First-principles data

Compound  Symmetry  System  lab value  Method  Remark  Result
NbPtNi  Imm2  -  -  PET-OMat-S (machine-learned potential)  -  cell volume per atom 14.7 Å³ per atom
CrTaTe4  P2/m  +2% uniaxial strain along [010], other dimensions held  -  rev-vdW-DF2  -  net magnetization 0.43 Bohr magnetons per atom
ordered Cd0.8Zn0.2Se0.8Te0.2  R3m  +2% uniaxial strain along [0001], other dimensions held  -  HSEsol  -  theoretical band gap 0.49 eV
GePbCSn  Pmm2  -  -  r²SCAN  -  density of states within about 0.2 eV of the Fermi energy 0.311 states/eV per atom; average vF 6.677 10⁵ m/s
ordered WGe0.5Si1.5  Cmmm  -  -  SevenNet-0 (machine-learned potential)  -  G_VRH 58.12 GPa; VRH-averaged elastic modulus E 158.1 GPa
grattarolaite (Fe3PO7)  R3m  -1.2% biaxial strain in the (0001) plane  unstrained Fe3PO7 (rhombohedral, non-centrosymmetric, R3m): ordered moment = 4.3 μB (powder, for Fe)  mBJ  not the ground state  largest local magnetic moment (spin contribution) 4.186 Bohr magnetons
LaZn2  Imma  -  volume = 23.00 Å³/atom (diffraction)  GGA-PBEsol  -  cell volume per atom 21.1 Å³ per atom
Zn2InAlO5  P63/mmc  -1% biaxial strain in the (0001) plane  -  r²SCAN  without LO-TO splitting  highest-frequency Γ mode without LO–TO splitting 736 cm-1
ordered InGa0.5Al0.5O3  R3  at 2 GPa  -  SevenNet-0+D3(BJ) (machine-learned potential)  -  cell volume per atom 10.9 Å³ per atom
BC8 elemental tin  -  -  -  GGA-PBEsol  -  density of states within about 0.2 eV of the Fermi energy 0.323 states/eV per atom
RuNiSi3  I4mm  -  -  GGA-PBE  -  cell volume per atom 12.7 Å³ per atom
RuCuAl4  P4/mmm  -1% biaxial strain in the (001) plane  -  r²SCAN  -  cell volume per atom 16.2 Å³ per atom
TiReSe4  P21/m  -  -  PBE+D3(BJ)  -  E_f -0.68 eV atom⁻¹
ordered Zr0.5Ti0.5NbSi2  Pmm2  at 5 GPa  -  GGA-PBE  -  a 3.627 Å; b 7.574 Å; c-axis lattice parameter 4.546 Å; theoretical density 5.813 g/cm³; mean NN distance 2.614 Å; shortest Si nearest-neighbour distance 2.592 Å
VSn3S8  P2/m  -0.8% uniaxial strain along [010]  -  PBE+D3(BJ)  -  largest S–ligand distance in the first coordination shell 2.601 Å; mean transverse strain ε_trans 0.251 %
4Hb-tantalum(IV) selenide  P63/mmc  -3.6% biaxial strain in the (0001) plane  -  PBE+D3(BJ)  -  strain perpendicular to the (0001) plane 1.467 %
CsRbI8  Pc  -  -  GGA-PBE  -  cell volume per atom 52.0 Å³ per atom
YAu  Pm-3m  on the lattice of YCu  -  GGA-PBEsol  -  mean NN distance 2.965 Å; mean distance d_avg of the 8 nearest atoms from the Au site 2.965 Å
In2GaAs3  I-4m2  -2.4% biaxial strain in the (001) plane  -  DFT-LDA  -  lowest zone-center optical phonon frequency (negative if imaginary) 46.71 cm-1
zinc-blende Si0.5Sn0.5  -  -  -  r²SCAN  -  cell volume per atom 27.2 Å³ per atom
WSiO4  P4/mmm  at 5 GPa  -  GGA-PBE  -  cell volume per atom 9.0 Å³ per atom
Sr2HfNbO6  P4/mmm  -  -  r²SCAN  -  density of states within about 0.2 eV of the Fermi energy 0.236 states/eV per atom
MgLaScO4  I4mm  on the lattice of MgLaLuO4  -  mBJ  -  electron effective mass 1.19 mₑ
Zn2TiGeO6  R3  -  -  GGA-PBE  -  electron effective mass 0.91 mₑ